First-principles data

| formula | space group | system | functional | remark | result | measured |
|---|---|---|---|---|---|---|
| TlCaF3 | Pm-3m | on the lattice of CsCaF3 | r²SCAN | - | shear modulus (Hill average) 23.99 GPa; Young's modulus (Hill average) 61.21 GPa; elastic constant C11 98.30 GPa; elastic constant C12 19.14 GPa; elastic constant C44 16.95 GPa | - |
| K4PtNi | No. 166 | under uniaxial strain of +2% in the [1-100] direction, other dimensions fixed | GGA-PBEsol | - | mean distance to the nearest neighbour 3.243 Å; shortest distance from Ni to its first shell of neighbours 3.311 Å; longest distance from Ni to its first shell of neighbours 3.377 Å | - |
| CoFe | No. 187 | - | LAK | - | volume 10.4 Å³/atom | CoFe (Pm-3m): volume 11.66 Å³/atom (diffraction) |
| MoAg | No. 65 | uniaxial strain ∥ [001]: -1% | GGA-PBE | - | density of states within about 0.2 eV of the Fermi level 0.733 states/eV per atom; energy relative to the unstrained cell 0.698 meV/atom; uniaxial stress, positive in tension -1.245 GPa | - |
| Cu2AlGaS4 | I-4 | -3% biaxial strain in the (001) plane | GGA-PBE | - | hole mass (harmonic mean over directions) 0.504 m_e; energy relative to the unstrained cell 10.59 meV/atom; mean in-plane stress, positive in tension -3.067 GPa | - |
| potassium plumbate (K2PbO3) | No. 63 | - | r²SCAN | doubtful | hole mass (harmonic mean over directions) 2.380 m_e | - |
| tetragonal magnesium hydride | - | - | GW (G0W0 from LDA) | - | calculated smallest direct gap 6.466 eV | - |
| hexagonal close-packed titanium | - | under uniaxial strain of +1.5% in the [1-100] direction, other dimensions fixed | DFT-LDA | - | lowest optical phonon at the zone centre (negative if imaginary) 109.0 cm⁻¹ | - |
| MnFeNi2 | No. 47 | (100)-plane biaxial strain: +1% | MEAM (force field) | - | volume 11.7 Å³/atom | - |
| Ge2Al2S5 | No. 164 | - | rVV10 | - | volume 19.7 Å³/atom | - |
| NaMoO3 | Pm-3m | - | PET-MAD-S 1.6 (machine-learned potential) | - | bulk modulus 181 GPa | - |
| Ni6MoSi6 | No. 191 | (0001)-plane biaxial strain: +2.4% | r²SCAN | - | energy relative to the unstrained cell 15.64 meV/atom; mean in-plane stress, positive in tension 8.685 GPa | - |